Computed values

At the DFT-HSE06 level, BaSnCuSe3 in P2_1/m (-1% biaxial strain parallel to (010)) shows a N(E) within ~0.4 eV of EF of 0.318 states/eV per atom.
According to SOGGA, CaSn2Se3 in Immm (remark: doubtful: the gap is so narrow that the bands may be inverted) has an effective mass of electrons of 0.15 m_e.
According to OFR2, CsOsF6 in R-3m (+1% uniaxial strain along [1-100], other dimensions held) has a largest on-site spin moment of 2.154 μ_B.
According to DFT-PBEsol, Si3Ge6C in R3m (+1% uniaxial strain along [0001]) has a V/N of 19.8 A^3/atom.
According to DFT-r2SCAN, Mn2Pt10AsP in I4/mmm (spins ferromagnetic) has an enthalpy of formation of -0.49 eV per atom.
At the rev-vdW-DF2 level, Ti2PdS6 in P-1 shows a calculated band gap of 0.27 eV.
At the DFT-PBEsol level, TiIrCuIn in F-43m (+0.8% biaxial strain in the (111) plane) shows a N(E) within ~0.2 eV of EF of 0.857 states/eV per atom, a Fermi velocity averaged over the Fermi surface of 2.835 10⁵ m/s, an elastic strain energy of 1.542 meV atom⁻¹ and an average in-plane normal stress (+ tensile, − compressive) of 2.144 GPa.
When unstrained SeO2 (P42/mbc) is measured, the volume is 14.75 Å³/atom (286 K, diffraction). At the MACE-MPA-0+D3(BJ) (machine-learned potential) level, SeO2 in Pmc2_1 (+0.75% biaxial strain parallel to (100)) shows a V/N of 15.0 A^3/atom.
At the DFT-r2SCAN level, CaSbO3 in R-3 shows an onset of the high-absorption region (α ≥ 10/μm) of 2.480 eV, a 589 nm reflectivity of 20.29 %, a real refractive index (589 nm) of 2.639, an imaginary refractive index (589 nm) of 0.000, a real refractive index (193 nm) of 2.011 and an imaginary refractive index (193 nm) of 1.078.
According to DFT-HSE06, PuCo2Si2 in Fmmm has a calculated band gap of 0.00 eV.
According to DFT-HSE06, MgMnMo2O8 in P2 (-0.5% biaxial strain in the (010) plane) has a calculated band gap of 2.47 eV.
At the r²SCAN+D3(BJ) level, W3VS7Te in P3m1 (AFM, alternating (10-10) planes) shows a N(E) within ~0.4 eV of EF of 0.177 states/eV per atom and a largest on-site spin moment of 0.473 μ_B.
At the DFT-HSE06 level, BaRh3Zn2 in P6/mmm (-3.6% biaxial strain parallel to (0001)) (remark: doubtful: the average over energy may be far from the value at the Fermi level itself, and can even change the other way) shows a N(E) within ~0.2 eV of EF of 0.411 states/eV per atom.
According to SevenNet-l3i5+D3(BJ) (machine-learned potential), Kr in R-3m (at 8 GPa) has a ΔH relative to FCC of -1.620 meV atom⁻¹.
At the HSEsol level, In3Al2P2N2As in Pm (+2% [001] uniaxial strain) shows a calculated band gap of 0.00 eV.
In the lab, C5H12O4 (I-4) at ambient pressure shows a volume of 7.49 Å³/atom (15 K, diffraction). At the rVV10 level, C5H12O4 in I-4 (at 2 GPa) shows a V/N of 6.8 A^3/atom.